First-principles data

crystal & symmetry & case & experiment & theory & remark & result \\
\hline
NiSi & Pmmn & - & a = 3.027 Å (powder XRD, on the paper's own axes) & DFT (PBEsol) & - & lattice parameter a 2.965 Å; lattice parameter b 3.263 Å; unit-cell parameter c 4.677 Å \\
RuSrO3 & Pnma & - & a = 5.535, b = 7.85, c = 5.571 Å (powder X-ray diffraction, on the paper's own axes), density 6518 kg/m³ (orthorhombic perovskite) & DFT (PBE) & - & lattice parameter a 5.588 Å; lattice parameter b 7.928 Å; unit-cell parameter c 5.605 Å; mass per unit volume 6.332 g/cm^3; mean distance to the closest neighbouring atom 2.107 Å; shortest nearest-neighbor distance 2.010 Å \\
Al3Pt5 & Pbam & Zn replacing Al (Zn_Al) (next to 4 Al and 8 Pt), on 1 of 12 sublattice sites & - & DFT (PBEsol) & - & lattice parameter a 5.410 Å; lattice parameter b 10.75 Å; unit-cell parameter c 3.949 Å; ⟨dNN⟩ (dopant site, 12-fold coordination) 2.732 Å; ΔV/V (per-atom volumes) -0.160 % \\
α-Co & P63/mmc & - & a = 2.51, c = 4.07 Å (hcp) & DFT (PBEsol) & - & lattice parameter a 2.455 Å; unit-cell parameter c 3.960 Å \\
ordered Rb0.5K0.5Cl & P4/mmm & - & - & DFT (PBE) & - & lattice parameter a 3.917 Å; unit-cell parameter c 15.70 Å \\
ZnPdP4 & Pc & Cu replacing Pd (Cu_Pd), on 1 of 4 sublattice sites & - & DFT (PBEsol) & - & lattice parameter a 5.940 Å; lattice parameter b 4.853 Å; unit-cell parameter c 7.521 Å; ⟨dNN⟩ (dopant site, 6-fold coordination) 2.518 Å; ΔV/V (per-atom volumes) -0.296 % \\
Al12CuRu & Amm2 & Zn replacing Al (Zn_Al) (next to 9 Al and 2 Ru), on 1 of 48 sublattice sites & - & DFT (r2SCAN) & doubtful: the k-mesh, or the interpolation on it, may be too coarse & lattice parameter a 8.743 Å; lattice parameter b 7.483 Å; unit-cell parameter c 6.635 Å \\
Hg2AsI & R3m & - & - & DFT (PBEsol) & - & lattice parameter a 4.499 Å; unit-cell parameter c 22.84 Å; mass per unit volume 7.501 g/cm^3; mean distance to the closest neighbouring atom 2.674 Å; shortest nearest-neighbor distance 2.531 Å \\
ordered Sc0.5Al0.5N & R-3m & +2% biaxial strain in the (0001) plane ({111} of the parent cubic lattice) & - & DFT (LDA) & - & lattice parameter a 3.062 Å; unit-cell parameter c 29.09 Å \\
ordered Ge1.5Si1.5N4 & P-6 & - & - & DFT (LDA) & - & lattice parameter a 7.791 Å; unit-cell parameter c 2.978 Å \\
ordered Sn0.2Si0.8C & I-4m2 & Sb replacing Sn (Sb_Sn), on 1 of 5 sublattice sites & - & DFT (PBE) & - & lattice parameter a 3.187 Å; unit-cell parameter c 22.69 Å; ⟨dNN⟩ (dopant site, 4-fold coordination) 2.114 Å; ΔV/V (per-atom volumes) -0.098 % \\
Sb & C2/m & substitutional Sn (Sn_Sb), 3.12% Sn doping, -1% biaxial strain in the (10-10) plane & - & DFT (PBE) & - & lattice parameter a 7.606 Å; lattice parameter b 4.335 Å; unit-cell parameter c 4.572 Å; ⟨dNN⟩ (dopant site, 3-fold coordination) 2.972 Å; ΔV/V (per-atom volumes) -0.518 % \\